Simulation summary

Q: What does r2SCAN+U give for NiAlTaO6 (P2/c)?
A: The enthalpy of formation is -2.40 eV per atom.

Q: What does r2SCAN+U give for Cr2NbO6 (Pbcn)?
A: The average volume per atom is 10.2 Å³ per atom.

Q: What does DFT-r2SCAN give for ordered Ga2.5Al7.5O13 (R-3m)?
A: The net spin moment is 0.00 μB/atom.

Q: What does r2SCAN, from the elastic constants give for Ge3SiO8 (Cmmm)?
A: The polycrystalline longitudinal sound velocity is 9.15 km/s, the transverse elastic wave velocity vt of the polycrystalline material is 5.33 km/s and the elastic Debye temperature is 836 K.

Task: estimate the DFT-r2SCAN result for orthorhombic gadolinium orthoaluminate.
Answer: bulk modulus B0 203 GPa
When it is measured, the bulk modulus is 203 GPa.

Q: What does DFT-r2SCAN give for MoRu3(10-12) (P-6m2)?
A: The E_surf is 2.98 J/m2.

Q: What does DFT-HSE06 give for InGe5N7 (F-43m)?
A: The calculated VBM–CBM gap is 0.00 eV.

Task: estimate the DFT-r2SCAN result for Mn3IrSn (P2_13).
Answer: mass per unit volume 9.56 g/cm³, E_hull (compound itself excluded from the hull) 98 meV per atom, crystal binding energy relative to isolated atoms 4.21 eV per atom and electronic density of states at the Fermi level N(EF) 0.39 per eV per atom

Q: What does DFT-r2SCAN give for Fe2Ni5Cu (P4/mmm)?
A: The maximum local magnetic moment is 3.19 μB, the magnetization is 1.29 T, the abs((N_↑ − N_↓)/(N_↑ + N_↓)) at EF is 49 % and the energy of the lowest non-ferromagnetic order relative to the ferromagnetic state is 74 meV per magnetic atom.

Task: estimate the DFT-r2SCAN result for Ga3C (P-1).
Answer: mass per unit volume 5.36 g/cm³, E_hull (compound itself excluded from the hull) 36 meV per atom, crystal binding energy relative to isolated atoms 4.00 eV per atom and electronic density of states at the Fermi level N(EF) 0.19 per eV per atom

Task: estimate the r2SCAN+rVV10 result for MoCoPd3P5 (Pmn2_1).
Answer: average volume per atom 14.7 Å³ per atom

Q: What does DFT-r2SCAN give for Cs2KAgO(NO3)F (P3) (NM calculation)?
A: The calculated minimum direct band gap is 1.35 eV.

Q: What does DFT-r2SCAN give for ThFe2 (P6_3/mmc) (remark: the magnetic order is undecided)?
A: The maximum local magnetic moment is 2.71 μB, the magnetization is 0.96 T, the abs((N_↑ − N_↓)/(N_↑ + N_↓)) at EF is 27 % and the energy of the lowest non-ferromagnetic order relative to the ferromagnetic state is 1 meV per magnetic atom.

Q: What does DFT-r2SCAN give for La4Co3RhGe4 (P-42m)?
A: The mass per unit volume is 7.30 g/cm³, the E_hull (compound itself excluded from the hull) is 54 meV per atom, the crystal binding energy relative to isolated atoms is 4.92 eV per atom and the electronic density of states at the Fermi level N(EF) is 0.48 per eV per atom.

Task: estimate the DFT-r2SCAN result for Sr2Lu2O5 (Pbam).
Answer: E_hull (compound itself excluded from the hull) 50 meV per atom and crystal binding energy relative to isolated atoms 6.38 eV per atom

Q: What does r2SCAN+U give for PdF2-type cobalt difluoride?
A: The average volume per atom is 10.7 Å³ per atom.
In experiments on CoF2 (P42/mnm), the volume is 11.69 Å³/atom (diffraction).

Q: What does DFT-HSE06 give for Er2MoO5 (P42/m) (remark: 4f levels left out)?
A: The calculated minimum direct band gap is 1.53 eV.

Q: What does r2SCAN+U give for Ho5Cr2O12 (C2)?
A: The enthalpy of formation is -3.37 eV per atom.

Task: estimate the DFT-r2SCAN result for CoNi (Pmma).
Answer: average volume per atom 10.6 Å³ per atom

Q: What does DFT-r2SCAN give for BaGdO (P4/nmm)?
A: The mass per unit volume is 4.91 g/cm³, the crystal binding energy relative to isolated atoms is 4.99 eV per atom and the electronic density of states at the Fermi level N(EF) is 0.39 per eV per atom.

Task: estimate the DFT-HSE06 result for Ba4ScCrRu2O12 (P4/mmm).
Answer: calculated VBM–CBM gap 1.89 eV

Q: What does r2SCAN+rVV10 give for Ba2Sb (I4/mmm)?
A: The bulk modulus B0 is 26 GPa.

Q: What does r2SCAN+rVV10 give for elemental bismuth (Bi) (I4_1/amd)?
A: The enthalpy of formation is 0.07 eV per atom.

Q: What does r2SCAN+rVV10 give for ScInHfS5 (P-1)?
A: The net spin moment is 0.00 μB/atom.

Task: estimate the DFT-r2SCAN result for CaCoGe (P4/nmm).
Answer: average volume per atom 19.1 Å³ per atom

Task: estimate the the study of a defect in DD-RSH-CAM (with r2SCAN's lattice and size correction) result for N vacancy in CuGaAlPN4 (I-4).
Answer: donor level below the CBM (DD-RSH-CAM) 1.91 eV, DD-RSH-CAM acceptor ionisation energy of the defect, measured from the valence band edge 2.47 eV and depth of the deepest CTL from the closest band edge (DD-RSH-CAM functional) 1.91 eV

Task: estimate the DFT-r2SCAN result for Sn5C (Pc).
Answer: mass per unit volume 5.39 g/cm³, E_hull (compound itself excluded from the hull) 75 meV per atom, crystal binding energy relative to isolated atoms 3.91 eV per atom and electronic density of states at the Fermi level N(EF) 0.05 per eV per atom

Task: estimate the DFT-r2SCAN result for Mg2GaSbN4 (Pmn2_1).
Answer: bulk modulus B0 143 GPa

Q: What does DFT-r2SCAN give for Na3Co4Sn13(210) (Pm-3n) (NM calculation)?
A: The E_surf is 0.66 J/m2.

Q: What does DFT-r2SCAN give for Co6PtAl (R-3m)?
A: The bulk modulus B0 is 191 GPa.

Q: What does DFT-r2SCAN give for ordered Sn0.7Ge0.3 (C2)?
A: The average volume per atom is 31.3 Å³ per atom.

Q: What does DFT-r2SCAN give for Hf8MnB18 (R-3m)?
A: The modulus of elasticity in shear is 237 GPa and the E is 537 GPa.